First-principles data

At the DFT (PBEsol) level, tetragonal IrNbO₆Pb₂ (space group P4/mmm, #123) (P4/mmm order with 67% unlike pairs) shows a volume of 12.8 Å³/atom.
According to PBEsol+D3(BJ)+SOC, orthorhombic IrB (space group Cmcm, No. 63) (+1.5% isotropic strain within the (010) plane) has a volume of 10.9 Å³/atom.
According to MACE-MPA-0 (machine-learned potential), 2H-YCuO$_{2}$ (space group P6$_{3}$/mmc, No. 194) has a volume of 15.9 Å³/atom.
At the DFT (PBEsol) level, Ni3Ti-type TiPt$_{3}$ (+0.5% isotropic strain within the (10-10) plane) shows a volume of 14.9 Å³/atom. Experimentally, unstrained TiPt3 (P-3m1) has a volume of 14.61 Å³/atom (diffraction).
According to r²SCAN+D3(BJ), trigonal In$_{4}$TeSe$_{2}$S (space group P3m1, No. 156) has a volume of 30.4 Å³/atom.
At the BLYP level, tetragonal Ca$_{6}$Mg$_{2}$CN (space group P4/mmm, No. 123) (at 0.5 GPa) shows a volume of 26.6 Å³/atom.
At the TM level, tetragonal MgCu$_{2}$SnTe$_{4}$ (space group I-42m, No. 121) shows a volume of 29.2 Å³/atom.
According to HSE06 hybrid DFT, orthorhombic W$_{2}$TiVO$_{8}$ (space group Cmmm, No. 65) (remark: not the ground state) has a volume of 10.6 Å³/atom.
According to DFT (PBEsol), Ir2Pd2CoNi3Si4 (space group Fmm2) (C2 order) has a volume of 12.2 Å³/atom.
At the DFT (PBEsol) level, tetragonal CuGe$_{4}$Se$_{3}$Te$_{2}$ (space group I4mm, No. 107) (at 3 GPa) shows a volume of 21.1 Å³/atom.
At the LAK level, Sc2Pt3Pd3 (space group Pmmm) shows a volume of 16.6 Å³/atom.
According to PET-OMAD-S (machine-learned potential), monoclinic Hg$_{2}$PbBi$_{5}$ (space group Cm, No. 8) (+2.4% isotropic strain within the (010) plane) has a volume of 29.4 Å³/atom.